{"compound": "SrSnS2 (1 0 0)", "space_group": "Pmn21", "system": "8.3 Å thin film", "method": "PBEsol", "mean distance to the nearest neighbour [Å]": 2.689, "distance between the film's outermost nuclei [Å]": 7.644, "shortest distance between two atoms [Å]": 2.552}
{"compound": "AgZn4 (1 1 0)", "space_group": "I4/m", "system": "13.0 Å thin film", "method": "LDA", "work function [eV]": 4.39}
{"compound": "BiInMn2O6", "space_group": "R3", "method": "HSE06", "calculated widest gap near the Fermi level [eV]": 1.717, "calculated gap between filled and empty levels [eV]": 1.717, "largest spin moment on one atom [μB]": 4.315}
{"compound": "CuInHfSe4", "space_group": "Imma", "method": "WC", "calculated gap between filled and empty levels [eV]": 0.050}
{"compound": "Y2CuTe", "system": "(010) thin film, film thickness ~11 Å, plane indexed on the ordered lattice", "method": "HSE06", "calculated band gap [eV]": 0.00}
{"compound": "CaNi4O8", "space_group": "R-3m", "method": "MN15-L", "density of states within about 0.4 eV of the Fermi level [states/eV per atom]": 0.322, "spin polarisation near the Fermi level [%]": -38.90, "largest spin moment on one atom [μB]": 1.859}
{"compound": "inverse Heusler Fe2NiGa", "expt.": "Fe2NiGa (Fm-3m): volume = 12.07 Å³/atom (diffraction)", "method": "PBEsol", "volume [Å³ per atom]": 11.4}
{"compound": "TlGe3SbTe5", "space_group": "Cm", "system": "neutral native Tl interstitial, pure-element reservoirs, 30-atom supercell", "method": "PBEsol", "defect formation energy [eV]": 1.17}
{"compound": "ZrSnS4", "space_group": "P21", "system": "Sc on the Zr site, 1 in every 4 substituted", "method": "HSE06", "calculated widest gap near the Fermi level [eV]": 1.480, "calculated gap between filled and empty levels [eV]": 0.000}
{"compound": "MnCoPtAl (1 1 0)", "space_group": "F-43m", "system": "4.2 Å thin film", "method": "SevenNet-0 (machine-learned potential)", "surface energy [J/m²]": 1.58}
{"compound": "Co4Pt4Ni (1 0 0)", "space_group": "I4/mmm", "system": "7.9 Å thin film", "method": "vdW-DF-C09", "net moment [μB per atom]": 1.08}
{"compound": "ScCu2O4", "space_group": "C2/c", "method": "HISS", "largest spin moment on one atom [μB]": 0.737}
{"compound": "BaPdZn2", "space_group": "R3m", "method": "PBEsol", "elastic Debye temperature [K]": 195.3}
{"compound": "Nb2Si3C5", "space_group": "P3m1", "system": "neutral C vacancy (site 1 of 5), 40-atom cell", "method": "HSE06", "density of states within about 0.4 eV of the Fermi level [states/eV per atom]": 0.241}
{"compound": "Pt3Pd3Ge2Si", "space_group": "P3", "system": "neutral Si on the Ge site (3-fold site), pure-element reservoirs, 27-atom supercell", "method": "OFR2", "remark": "doubtful: it includes the strain energy of another functional's geometry", "defect formation energy [eV]": -0.57}
{"compound": "Gd2OS2 (1 1 0)", "space_group": "P21/c", "system": "10.6 Å thin film", "method": "HISS", "net moment [μB per atom]": 2.80}
{"compound": "Zn6S3Se2Te", "space_group": "P3m1", "system": "neutral O interstitial, 36-atom cell", "method": "LDA", "calculated widest gap near the Fermi level [eV]": 0.353, "calculated gap between filled and empty levels [eV]": 0.353}
{"compound": "Mo2Ir3Co3", "space_group": "Amm2", "method": "r2SCAN", "calculated band gap [eV]": 0.00}
{"compound": "Hf3Cu (1 1 0)", "space_group": "P4/mmm", "system": "11.0 Å thin film", "method": "r2SCAN", "work function [eV]": 3.98}
{"compound": "ferroelectric lithium niobate", "space_group": "R3c", "system": "As on the Li site, 1 in every 8 substituted", "method": "PBEsol", "remark": "doubtful", "net spin moment of the cell [μB]": 0.150, "largest spin moment on one atom [μB]": 0.024}
{"compound": "TaCo2In (1 1 0)", "space_group": "Fm-3m", "system": "8.6 Å thin film", "method": "mBEEF", "net moment [μB per atom]": 0.51}
{"compound": "CaMnSb2 (1 0 0)", "space_group": "P4/nmm", "system": "4.3 Å thin film", "method": "PBEsol", "remark": "not the ground state", "surface energy [J/m²]": 0.69}
{"compound": "Pt2AgSn4", "space_group": "R-3m", "system": "neutral interstitial O atom, 28 atoms per supercell", "method": "EV93", "density of states within about 0.4 eV of the Fermi level [states/eV per atom]": 0.314}
{"compound": "InTiF5", "space_group": "Imm2", "method": "PBEsol", "transverse speed of sound in a polycrystal [km/s]": 1.389, "elastic Debye temperature [K]": 175.6}
{"compound": "Mo2CSi", "space_group": "P-6m2", "method": "LDA", "density of states within about 0.4 eV of the Fermi level [states/eV per atom]": 0.489}
{"compound": "Ba7Al13", "space_group": "P-3m1", "system": "La on the Ba site (site 2 of 4), 1 in every 14 substituted", "method": "PBEsol", "substitution energy [eV]": -0.57}
{"compound": "IrNi3 (1 1 0)", "space_group": "P4/mmm", "system": "11.0 Å thin film", "method": "HISS", "remark": "doubtful: the cells may be in different spin or electronic states, so their differences needn't come from the stated change", "net moment [μB per atom]": 1.03}
{"compound": "CdSn2As2", "space_group": "R-3m", "system": "Mg on the Cd site, x_Mg = 14.3%", "method": "r2SCAN", "density of states within about 0.4 eV of the Fermi level [states/eV per atom]": 0.283}
{"compound": "PtGaSi (1 0 0)", "space_group": "P4/nmm", "system": "10.3 Å thin film", "method": "HSE06", "remark": "doubtful", "density of states within about 0.2 eV of the Fermi level [states/eV per atom]": 0.338}
{"compound": "V3Mo (0 1 0)", "space_group": "Cmcm", "system": "8.4 Å thin film", "method": "r2SCAN", "mean distance to the nearest neighbour [Å]": 2.478, "distance between the film's outermost nuclei [Å]": 6.334, "shortest distance between two atoms [Å]": 2.444}
{"compound": "Mo2As3", "space_group": "C2/m", "method": "r2SCAN", "density of states within about 0.4 eV of the Fermi level [states/eV per atom]": 0.404}
{"compound": "Ta3WCo8", "space_group": "P3m1", "system": "neutral Co vacancy (site 3 of 4), 36 atoms per supercell", "method": "HSE06", "remark": "doubtful", "net spin moment of the cell [μB]": 45.51}